Computed values

K2WO4 (C2/m) was studied in LAK, where its lattice constant a equals 12.321 Å, its lattice constant b equals 6.049 Å, its lattice constant c equals 7.508 Å and its cell angle β equals 115.80 degrees. Measurements on it find a = 12.39, b = 6.105, c = 7.56 Å (crystal structure determination, on the paper's own axes).
Within revTPSS, triclinic CuWO₄ is found to have a lattice constant a of 4.739 Å, a lattice constant b of 4.885 Å, a lattice constant c of 5.893 Å, a cell angle α of 87.71 degrees, a cell angle β of 82.06 degrees and a cell angle γ of 86.95 degrees. Experiment gives it a = 4.71, b = 5.845, c = 4.888 Å (on the paper's own axes).
kesterite Cu₂ZnGeSe₄ was studied in B3LYP, where its lattice constant a equals 5.743 Å and its lattice constant c equals 11.316 Å. When it is measured, a = 5.607, c = 11.04 Å (powder XRD).
FeB-type HfSi (Pnma) was studied in HSE06 hybrid DFT, where its lattice constant a equals 6.885 Å, its lattice constant b equals 3.741 Å and its lattice constant c equals 5.235 Å. In the lab, it shows a = 6.889, b = 3.772, c = 5.223 Å (diffraction, on the paper's own axes).